beta-cristobalite-type germanium dioxide [I-42d]
functional: DD-RSH-CAM
calculated lowest direct bandgap: 8.651 eV
observed: GeO2 (rutile, P42/mnm): band gap = 4.68 eV (10 K, optical absorption)

Be2SnGeAs4 [I-4]
functional: DFT (PBEsol)
conduction-band effective mass: 0.29 m_0

Ca2CuAl3 [R-3m]
functional: DFT (PBEsol)
resistivity–mean free path product in the basal plane: 11.55 10⁻¹⁶ Ω m²
c-axis resistivity–mean free path product: 13.12 10⁻¹⁶ Ω m²
Poisson's ratio (Hill): 0.207
polycrystalline longitudinal elastic wave velocity vl: 6.280 km s⁻¹
polycrystalline shear wave velocity: 3.816 km s⁻¹
Debye temperature from elastic constants: 465.6 K

GeH4 (germane) [C2/c], at p = 8 GPa
functional: r²SCAN+rVV10
volume: 8.3 Å³ per atom

MgBeGe2AsP3 [P1]
functional: r2SCAN meta-GGA
static relative permittivity: 11.4

Ag2Au2SnSb [P4mm]
functional: DFT (PBEsol)
remark: doubtful: the cell and its end members may not have kept one structure
Ag4SnSb–Au4SnSb mixing energy (P4mm endmembers as reference): -52.42 meV atom⁻¹

MgCoGe [P4/nmm], under biaxial strain of +1.5% in the (001) plane
functional: DFT-LDA
lowest zone-center optical phonon frequency (negative if imaginary): 142.7 cm-1

TiTaIn2 [P4/mmm]
functional: HSE06 hybrid DFT
average DOS within approximately ±0.2 eV of the Fermi level: 0.390 states/eV per atom

In4Co [I4/mmm]
functional: HSE12s
average DOS within approximately ±0.2 eV of the Fermi level: 0.418 states/eV per atom

zinc-blende gallium nitride [F-43m], +3% [110]/[001] shear strain
functional: DFT (PBEsol)
lowest zone-center optical phonon frequency (negative if imaginary): 525.0 cm-1
average ε∞: 5.959
directionally averaged long-wavelength refractive index: 2.441
observed: unstrained GaN (zinc blende, F-43m): electronic permittivity = 5.35 (single crystal, 300 K); unstrained GaN (zincblende, F-43m): refractive index = 2.5 (at 413 nm)

YTi2Al6 [P6/mmm]
functional: DFT (PBEsol)
average DOS within approximately ±0.2 eV of the Fermi level: 0.523 states/eV per atom
isotropic shear modulus μ (Hill approximation): 66.09 GPa
VRH Young's modulus: 162.2 GPa
elastic stiffness coefficient c11: 193.8 GPa
elastic stiffness coefficient c12: 65.53 GPa
elastic stiffness coefficient c13: 57.71 GPa

CrB-type YGe [Cmcm], +3.6% shear strain between [010] and [100]
functional: DFT-LDA
average DOS within approximately ±0.2 eV of the Fermi level: 0.499 states/eV per atom
Fermi-surface average of vF: 4.555 10⁵ m/s
E_strain: 4.849 meV atom⁻¹
shear stress σs: 1.990 GPa

LaNi3Cu2 [P6/mmm], +1.2% biaxial strain in the (0001) plane
functional: PET-OMat-S (machine-learned potential)
remark: without LO-TO splitting
highest-frequency Γ mode without LO–TO splitting: 285 cm-1

Si2CGe [P3m1]
functional: r2SCAN meta-GGA
volume: 15.2 Å³ per atom

MnSF [P3m1]
functional: rVV10
remark: not the ground state
calculated electronic band gap: 0.00 eV

Sr2CoO2Cl2 [I4/mmm]
functional: r2SCAN meta-GGA
remark: without LO-TO splitting
highest-frequency Γ mode without LO–TO splitting: 505 cm-1